When Al₂Cr₄Se₉ (P3̄c1) is calculated with r²SCAN, the magnetization M is 0.80 μ_B/atom.

We ran r²SCAN on Li3CmAs2 (P-3m1) and found that its Cm 6d partial density of states at the Fermi level per eV per Cm atom is 0.037, its Cm 5f partial density of states at the Fermi level per eV per Cm atom is 0.001, its As-4s N(E_F) per eV per As atom is 0.00 and its As-4p N(E_F) per eV per As atom is 0.011.

We ran r²SCAN on Li8SbS6 (R-3) and found that its n-type DOS effective mass is 2.0 m_e, its effective conduction band density of states (300 K) is 7.2e+19 cm⁻³, its spacing of the two lowest conduction bands in the spin channel of the CBM is 2.71 eV, its effective mass (holes) is 15 m_e, its hole density-of-states effective mass is 13 m_e and its effective DOS N_v (T = 300 K) is 1.1e+21 cm⁻³.

When Cs2ZnBr4 (Pnma) is calculated with r2SCAN with spin–orbit coupling, the valence-band spin splitting is 0.00 meV, the VB spin-splitting coefficient α is 0.00 eV Å, the conduction band spin-splitting energy is 0.00 meV and the linear spin-splitting coefficient of the conduction band is 0.00 eV Å.

We ran r2SCAN+U on La₂ScVO₆ (P2₁/c) and found that its La 5d orbital occupancy per atom is 1.1, its VBM-referenced center of mass of the occupied La 5d partial DOS is -4.25 eV, its La 4f orbital occupancy per atom is 0.2, its VBM-referenced center of mass of the occupied La 4f partial DOS is -3.31 eV, its Sc 3d orbital occupancy per atom is 1.2 and its VBM-referenced center of mass of the occupied Sc 3d partial DOS is -4.27 eV.

When SrFeAlO₄ (I4̄) is calculated with r2SCAN+U, the magnitude of the O quadrupole coupling constant is 1.74 MHz and the highest O NQR frequency is 0.514 MHz.

When K₂AuAs (Cmcm) is calculated with r2SCAN+rVV10, the computed band gap E_g is 1.21 eV.

We ran r²SCAN on Sr₃Ni₄Sn₄ (I4̄3m) and found that its nearest-neighbour Ni–Sn distance is 2.54 Å and its nearest-neighbour Sr–Sn distance is 3.25 Å.

When SrIn₆Sn₄ (P6̄m2) is calculated with r²SCAN, the Sr-4d N(E_F) per eV per Sr atom is 0.35, the In-5s N(E_F) per eV per In atom is 0.13, the In-5p N(E_F) per eV per In atom is 0.31, the Sn-5s N(E_F) per eV per Sn atom is 0.082 and the Sn-5p N(E_F) per eV per Sn atom is 0.48.

When HfTaTe4 (C2/m) is calculated with r2SCAN+rVV10, the ΔH_f is -0.66 eV atom⁻¹.

When Ti₃MnPd₄ (P4/mmm) is calculated with r²SCAN (remark: elastically unstable), the volumetric mass density is 8.48 g/cc.

When Ni₅Pt₃ (P4/mmm) is calculated with r²SCAN, the stiffness coefficient c11 is 365 GPa, the stiffness coefficient c12 is 153 GPa, the stiffness coefficient c13 is 194 GPa, the stiffness coefficient c33 is 259 GPa, the stiffness coefficient c44 is 138 GPa and the stiffness coefficient c66 is 87.9 GPa.

We ran r²SCAN on BaLaZn10 (Pmmm) and found that its ε″ (interband, 3 eV) is 12 and its ε″ (interband, 5 eV) is 4.9.

We ran HSE on platinum(IV) sulfide (Pnma) and found that its computed direct gap E_g^dir is 1.38 eV, its computed band gap including spin-orbit coupling is 1.14 eV and its computed minimum direct band gap with spin-orbit coupling is 1.43 eV. As measured, PtS2 (P-3m1) has a band gap of 0.95 eV (layer-type structure).

We ran r2SCAN+U on LuWO₄ (P2/c) and found that its bulk modulus is 177 GPa.

We ran r²SCAN on K₂Zr₃OF₁₂ (R3̄m) and found that its average volume per atom is 13.6 A^3/atom. In the lab, K2Zr3OF12 (R-3m) shows a volume of 13.69 Å³/atom (diffraction).